First-principles data

At the the Bethe-Salpeter equation (on r2SCAN's bands) level, MoBiSbO6 (C2) shows a S_1 exciton binding energy (BSE) of 0.496 eV, an energy of the first non-dark singlet exciton relative to the lowest singlet of 99 meV and an E(S_1) − E(T_1) of 194.2 meV. At the DFT-r2SCAN level, ordered Mg0.5Hg0.5Te (I-42d) (temperature: 300) shows a r2SCAN BTE lattice thermal conductivity along c at 300 K of 0.81 W m⁻¹ K⁻¹ and a r2SCAN gain in phonon thermal conductivity at 300 K with all elements monoisotopic of 0.91 %. At the DFT-r2SCAN level, Ga6Ba5O14 (Cmc2_1) shows an E_form of -2.5 eV atom⁻¹. According to GW (G0W0@HSE06), chalcopyrite CuGaTe2 (I-42d) (start: HSE06) has a calculated VBM–CBM gap of 1.5 eV. Measurements on it find a band gap of 1.18 eV (chalcopyrite). According to Boltzmann equation in r2SCAN+rVV10, In3CuSb2Te2 (P-4m2) has a relative coherence contribution to the lattice thermal conductivity at 300 K (BTE, r2SCAN) of 1.07 %, a κ_L,max/κ_L,min at 300 K (r2SCAN, BTE) of 1.29, a lattice thermal conductivity along the least conductive direction at 300 K (dispersion-corrected r2SCAN) of 5.83 W m⁻¹ K⁻¹, an average phonon linewidth-to-frequency ratio at 300 K from the Boltzmann transport equation with r2SCAN of 1.36 % and a mean κ_lat at T = 300 K obtained by solving the phonon Boltzmann equation with r2SCAN force constants of 6.97 W m⁻¹ K⁻¹. At the DFT-r2SCAN level, AlLa2Si3 (Imm2) shows a bulk modulus B_0 of 80 GPa. According to Boltzmann equation in r2SCAN, Co4Ga3Ge (R3) (temperature: 300) (remark: without scattering by electrons or spins; metallic, and in good metals electrons carry most of the heat; the lattice part leaves out scattering by electrons, so may be too high) has a mean κ_lat at T = 300 K obtained by solving the phonon Boltzmann equation with r2SCAN force constants of 3.19 W m⁻¹ K⁻¹, a smallest principal value of the lattice thermal conductivity tensor at 300 K from the Boltzmann transport equation with r²SCAN of 3.10 W m⁻¹ K⁻¹ and a κ_L,max/κ_L,min at 300 K (r2SCAN, BTE) of 1.08. According to r2SCAN+rVV10, SnVTiC (P6_3mc) has an E_form of -0.6 eV atom⁻¹. At the DFT-r2SCAN level, Y3O4Br (Cmcm) shows a shear modulus G of 40 GPa and a Young's modulus of 107 GPa. According to DFT-r2SCAN, Ti3C2As(10-12) (P6_3/mmc) has a surface energy per unit area of 1.9 J m-2. At the r2SCAN, quasi-harmonic to first order level, Gd2Co7-type Ni7Y2 shows a mean linear thermal expansion coefficient at 300 K from r2SCAN of 10.97 ppm/°C, a mean α_L (r²SCAN, 300–1000 K) of 11.7 ppm/°C, an average Grüneisen parameter at 300 K (r2SCAN) of 1.68 and a r2SCAN thermal pressure coefficient at 300 K of 4.82 MPa/K. At the r2SCAN+rVV10 level, TeO3 (R-3c) shows a V/N of 11 A^3/atom. As measured, it has a volume of 11.27 Å³/atom (diffraction). According to r2SCAN+rVV10, Sc3SbO (Pm-3m) has a V/N of 17 A^3/atom. According to DFT-r2SCAN, ZrCaO3 (R3c) has a bulk modulus B_0 of 156 GPa. As measured, ZrCaO3 (GdFeO3-type perovskite, Pnma) has a bulk modulus of 154 GPa (isothermal, from high-pressure compression). According to HSE06+D3, Pb2SeI2 (R-3m) has an E_form of -0.6 eV atom⁻¹. At the r2SCAN+rVV10 level, orthorhombic perovskite SnSrO3 (Pnma) shows a maximum acousto-optical figure of merit n⁶p²/(ρv³) for longitudinal sound waves of 2.15 10⁻¹⁵ s³/kg, a max. Brillouin FOM (n⁷p²/ρv) of 54.0 10⁻⁹ m² s/kg, a pressure coefficient of the mean refractive index of -3.83 10⁻³ per GPa and a maximum stress-optic coefficient of 3.62 per TPa. At the r2SCAN+rVV10 level, Ag2SnSeS2 (Cmc21) shows a mass per unit volume of 5.26 g/cm3, an energy above the convex hull of competing phases of 40 meV atom⁻¹ and an atomisation energy per atom of 3.39 eV atom⁻¹. At the G0W0@HSE06 with spin-orbit coupling level, Sn2ZnCdSb4 (I-4) shows an E_inv (G0W0, negative for inverted bands) of 0.03 eV and an energy margin of the topological classification (G0W0) of 0.03 eV. At the DFT-HSE06 level, Mg2BaS3 (C2/m) shows a net magnetization of 0.0 μB per atom. At the G0W0@r2SCAN level, Al3Ti2 (P4/m) shows a hot-electron lifetime at 2 eV (G0W0) of 4.38 fs, a single-shot GW inelastic MFP of excited electrons at 2 eV of 1.1 nm, a single-shot GW inelastic MFP of excited electrons at 5 eV of 0.5 nm, an inelastic lifetime τ of 2 eV holes in the G0W0 approximation of 4.6 fs and a G0W0 hole inelastic mean free path at 2 eV of 1.8 nm. According to DFT-r2SCAN, LuNaCl4 (Pbcn) has a r2SCAN-BTE phonon thermal conductivity at 300 K, maximised over all directions of 0.83 W m⁻¹ K⁻¹. At the r2SCAN+rVV10 level, β-Sn (I41/amd) shows an E_form of 0.1 eV atom⁻¹. Experiment gives Sn (α, cubic, Fd-3m) a formation enthalpy of -2 kJ/mol, or -0.021 eV/atom (relative to β-Sn). According to Boltzmann equation in r2SCAN, with K's mass set to 137.3, NbLa2KO6 (C2/m) (temperature: 300, mass of: K, mass: 137.3) has a coherence fraction κ_C/(κ_P + κ_C) at 300 K from r2SCAN BTE calculations with one element's mass modified of 10.98 %, a r2SCAN BTE 4ph share of heat-carrying phonon scattering at T = 300 K with mass substitution on one element of 6.9 %, a phonon mean free path at 50% cumulative lattice thermal conductivity at 300 K (BTE, r2SCAN, one element's mass changed) of 46.6 nm, a r2SCAN phonon thermal conductivity in the a direction at 300 K from Boltzmann transport theory with one element's mass artificially altered of 3.25 W m⁻¹ K⁻¹, a κ_L along b at 300 K (r2SCAN, phonon BTE, modified mass for one element) of 3.88 W m⁻¹ K⁻¹ and a r²SCAN Boltzmann transport lattice thermal conductivity κ_lat along c at 300 K with an artificial mass for one element of 2.84 W m⁻¹ K⁻¹. According to DFT-r2SCAN, ScAsS (Pnma) (temperature: 300) (remark: without scattering by electrons) has a r2SCAN-BTE phonon thermal conductivity at 300 K, maximised over all directions of 11.64 W m⁻¹ K⁻¹, a direction-averaged phonon thermal conductivity of the isotopically pure crystal at 300 K from the Boltzmann transport equation with r2SCAN of 8.64 W m⁻¹ K⁻¹, a κ_lat along the a axis at 300 K from the phonon Boltzmann equation in r2SCAN of 3.14 W m⁻¹ K⁻¹, a phonon thermal conductivity along b at 300 K from r²SCAN Boltzmann transport calculations of 11.64 W m⁻¹ K⁻¹ and a r2SCAN BTE lattice thermal conductivity along c at 300 K of 11.03 W m⁻¹ K⁻¹.